Simulation summary

| compound | space group | system | functional | result | expt. |
|---|---|---|---|---|---|
| FeOCl | Pmmn | - | r2SCAN+U+rVV10 | out-of-plane distance between a layer's outermost nuclei 5.25 Å; layer strain upon isolation from the bulk 0.0 %; bulk interlayer spacing 7.90 Å; closest interlayer contact distance 3.64 Å | - |
| Ba2Bi | I4/mmm | (001) surface, ending in Ba over Bi | r2SCAN+rVV10 | γ<sub>surf</sub> 0.43 J m⁻² | - |
| cuspidine-type La<sub>4</sub>Ga<sub>2</sub>O<sub>9</sub> | - | - | r2SCAN | atomic volume 16.3 A^3/atom | volume 16.34 Å³/atom (diffraction) |
| AlSiO<sub>3</sub> | P-31m | O-site vacancy | r2SCAN with HSE06 band edges | (2+/+) double donor level above the valence band 1.80 eV; (2+/+) double donor level below the conduction band 5.01 eV; (+/0) donor level above the valence band 2.25 eV; (+/0) donor level below the conduction band 4.57 eV; (0/-) acceptor level above the valence band 5.85 eV; (0/-) acceptor level below the conduction band 0.97 eV | - |
| sapphire (Al<sub>2</sub>O<sub>3</sub>) | - | substitutional Zr impurity at the Al site complexed with a substitutional Cl impurity at the O site | PBE0 | binding energy E<sub>b</sub> (Cl<sub>O</sub> (q = +1) + Zr<sub>Al</sub> (q = +1) -> (Cl<sub>O</sub>–Zr<sub>Al</sub>) (q = +2), energy cost of separating the pair) -0.38 eV; binding energy E<sub>b</sub> (Cl<sub>O</sub> (q = +1) + Zr<sub>Al</sub> (q = 0) -> (Cl<sub>O</sub>–Zr<sub>Al</sub>) (q = +1), energy cost of separating the pair) 0.31 eV; binding energy E<sub>b</sub> (Cl<sub>O</sub> (q = +1) + Zr<sub>Al</sub> (q = -1) -> (Cl<sub>O</sub>–Zr<sub>Al</sub>) (q = 0), energy cost of separating the pair) 1.06 eV | - |
| ZrAuGa | P-6m2 | (0001) surface, terminated by a half layer of Zr over Au | r2SCAN | γ<sub>surf</sub> 1.69 J m⁻² | - |
| K2AgBi | Cmcm | (100) surface, ending in K over AgBi, from the bulk band edges | r2SCAN+rVV10 | ionisation energy 2.28 eV | - |
| celestine (SrSO4) | Pnma | Na on Sr's site, in the growth that favours it most | r2SCAN with HSE06 band edges | formation energy in the 0 charge state with the Fermi level at the valence band maximum 2.69 eV; formation energy in the -1 charge state with the Fermi level at the valence band maximum 2.83 eV | - |